Computed values

Ru2Co2Ni (space group No. 10) was studied in r²SCAN (remark: doubtful), where its cell volume per atom equals 12.1 A^3/atom.
Within PBEsol, MnP-type nickel monosilicide (under biaxial strain of +2% in the (100) plane, other dimensions fixed) is found to have a lowest optical-branch frequency at the BZ center (negative for an imaginary mode) of 144.1 cm⁻¹.
Within HSE06, YGa3N4 (space group No. 25) is found to have a theoretical VBM–CBM gap of 2.58 eV.
Within r²SCAN+rVV10, SiBiSe3 (space group No. 148) is found to have a hole effective mass (harmonic mean over directions) of 0.506 m_e.
Within LDA, antiferroelectric potassium cyanide is found to have a cell volume per atom of 20.1 A^3/atom.
Within PET-MAD-S 1.6 (machine-learned potential), ZrAg3 (space group No. 194) (remark: without LO-TO splitting) is found to have a highest optical phonon frequency at Γ of 177 cm⁻¹.
Within BEEF-vdW, Zn2ScPd2 (space group No. 12) is found to have a lowest optical-branch frequency at the BZ center (negative for an imaginary mode) of 82.48 cm⁻¹.
Within r²SCAN, MnPd2Pb (space group No. 225) (remark: without LO-TO splitting) is found to have a highest optical phonon frequency at Γ of 153 cm⁻¹.
Within GAM, SrY2Te4 (space group P2/m) is found to have a bulk modulus of 27 GPa.
Within PBEsol, Be2Zn2SeS3 (space group No. 5) is found to have a cell volume per atom of 17.2 A^3/atom.
SrMgMnPt2 (space group No. 119) was studied in LDA+SOC (remark: not the ground state), where its magnetization M equals 0.84 μB per atom.
WSSe (space group No. 164) (-1.6% (0001) biaxial strain) was studied in r²SCAN+D3(BJ), where its strain component in the direction normal to (0001) equals 0.645 %.
Ga2IBr3 (space group No. 8) was studied in HSE06+D3(BJ), where its electron band mass equals 0.37 m_e.
Sn2SeTe (space group No. 166) was studied in PET-OMAD-S (machine-learned potential), where its formation energy from the elements equals -0.37 eV per atom.
Within PET-OMAD-S (machine-learned potential), Ni3In2Se2 (space group No. 166) (-0.75% (11-20) biaxial strain) (remark: without LO-TO splitting) is found to have a highest optical phonon frequency at Γ of 337 cm⁻¹.
Within AM05, Au2Ag8InSn (space group No. 8) (remark: doubtful: it includes the strain energy of another functional's geometry) is found to have a formation energy referenced to the Amm2 phases of AuAg4Sn and AuAg4In of 0.076 meV atom⁻¹.
Within HSE06, Pt6MgAl (space group Fm-3m) is found to have a theoretical VBM–CBM gap of 0.00 eV.
In2ZnHfN4 (space group Pm) was studied in r²SCAN (remark: without LO-TO splitting), where its highest optical phonon frequency at Γ equals 678 cm⁻¹.
La4AsPBr4 (space group C2/m) was studied in vdW-DF3-opt1, where its formation energy from the elements equals -2.00 eV per atom.
NbCrN (space group No. 129) (+1.5% shear deformation between [100] and [001]) was studied in SevenNet-0 (machine-learned potential), where its strain energy equals 0.355 meV atom⁻¹ and its shear stress equals 0.675 GPa.
Ta2MnVPt4 (space group No. 65) was studied in AM05, where its theoretical VBM–CBM gap equals 0.00 eV.
Ba2CaWO6 (barium calcium tungstate) (space group No. 12) (+2% [001] uniaxial strain) was studied in HSE06, where its theoretical VBM–CBM gap equals 4.33 eV. Experimentally, unstrained Ba2CaWO6 (I4/m) has a band gap of 3.6 eV (powder, diffuse reflectance).
Hf2Zr2O (space group No. 164) was studied in HSE12s (remark: doubtful: the cell is unstable against strain in DFT), where its C44 equals 72.39 GPa, its νH equals 0.278, its polycrystalline longitudinal sound velocity equals 4.803 km s⁻¹, its polycrystalline shear wave velocity equals 2.665 km s⁻¹ and its Debye temperature from elastic constants equals 332.2 K.
Hf2VSe4Te2 (space group No. 156) was studied in rVV10 (remark: without LO-TO splitting), where its highest optical phonon frequency at Γ equals 235 cm⁻¹.